When KO5PdSb in C2/m is calculated with r²SCAN+rVV10, the net magnetic moment is 0.0 μB/atom.
When vanadium(III) oxyfluoride in Pca2_1 is calculated with PBE, the volume is 11 Å³/atom.
We ran PBE on LaTe in Pm-3m and found that its largest atomic moment is 0.25 μB, its magnetisation is 0.09 T, its size of the spin polarisation at Fermi level is 9 % and its lead of parallel spins over the best other order is 14.9 meV per magnetic atom.
When Ba2Ca5 in I4/mmm is calculated with r2SCAN, the volume is 50 Å³/atom.
We ran rev-vdW-DF2 on Cl2Pd3S4 in P-1 and found that its density is 4.70 g/cm³ and its energy above competing phases is 48 meV/atom.
When Ca3EuO4 in Pm-3m is calculated with r2SCAN, the density is 4.82 g/cm³, the energy above competing phases is 43 meV/atom, the cohesive energy is 5.60 eV/atom and the states at Fermi level is 0.18 per eV per atom.
When CuHg2O4Tl in I4/m is calculated with rev-vdW-DF2, the volume is 17 Å³/atom.
We ran r²SCAN+rVV10 on Br6Rb2Re in Fm-3m and found that its density is 4.93 g/cm³ and its cohesive energy is 3.28 eV/atom.
We ran r²SCAN+D4 on Br2Te2W3 in P-1 and found that its formation energy is -0.2 eV/atom.
When CsCuSe in P4/nmm is calculated with r2SCAN, the net magnetic moment is 0.0 μB/atom.
When SeOBrCl3 in P1 is calculated with optB86b-vdW, the volume is 27 Å³/atom.
When BaSrCu2O4 in I4/mmm is calculated with PBE, the formation energy is -1.6 eV/atom.
We ran r2SCAN on CoGeNb in Pnma and found that its shear modulus is 111 GPa and its Young's modulus is 284 GPa.
When AlNaS2 in R-3m (compare: structure) is calculated with LDA, the volume in LDA is 17.14 Å³ per atom and the formation energy in LDA is -1.280 eV per atom.
When La2Pt2Zn in Immm is calculated with r2SCAN, the formation energy is -1.0 eV/atom.
We ran r²SCAN+U on K2NiO3 in Cmcm and found that its density is 3.47 g/cm³ and its energy above competing phases is 83 meV/atom.
When dimolybdenum trioxide in Pbcn is calculated with r²SCAN+U, the formation energy is -1.9 eV/atom.
When Fe2OF4 in I222 is calculated with r²SCAN+U, the volume is 18 Å³/atom.
We ran r2SCAN on H4InRb2Tl in C2/m and found that its density is 4.27 g/cm³, its energy above competing phases is 23 meV/atom and its cohesive energy is 2.08 eV/atom.
When matlockite-type BaBrF in P4/nmm is calculated with HSE06, the computed least direct gap is 6.10 eV. Measurements on it find a band gap of 8.3 eV (excitation spectrum threshold).
When orthorhombic lutetium nickelate is calculated with PBE, the density is 8.91 g/cm³, the energy above competing phases is 9 meV/atom, the cohesive energy is 5.80 eV/atom and the states at Fermi level is 0.14 per eV per atom.
We ran HSE06 on CdO4V2 in I4_1/a and found that its volume is 12 Å³/atom. Measurements on CdO4V2 (Fd-3m) find a volume of 11.74 Å³/atom (diffraction).
When LiNa2O4P in Pmn2_1 is calculated with r2SCAN, the formation energy is -2.4 eV/atom.
When Na2FeH5 in Cm is calculated with HSE06, the computed band gap is 2.6 eV.
When Ca(N3)2 in Fddd is calculated with PBE, the density is 2.14 g/cm³, the energy above competing phases is 86 meV/atom and the cohesive energy is 4.92 eV/atom. Experimentally, Ca(N3)2 (Fddd) has a density of 2.2 g/cm³.
We ran r2SCAN on F4LiTl in I4_1/a and found that its volume is 12 Å³/atom.
When CH3PCl3 in P1 is calculated with r2SCAN, the net magnetic moment is 0.0 μB/atom.
We ran HSE06+D3 on Pd2IBr3 in Cc and found that its computed least direct gap is 1.91 eV, its density is 6.12 g/cm³ and its energy above competing phases is 4 meV/atom.
When B3Ba5ClO9 in C222_1 is calculated with r2SCAN, the density is 4.82 g/cm³, the energy above competing phases is -14 meV/atom and the cohesive energy is 6.14 eV/atom.
We ran r2SCAN on CdCl4Pt in P-42c and found that its volume is 27 Å³/atom.
When O12Pb2Th5 in C2/m (no spin) is calculated with r²SCAN+rVV10, the formation energy is -3.5 eV/atom.
When B6ReTa2W in Amm2 is calculated with PBE, the volume is 10 Å³/atom.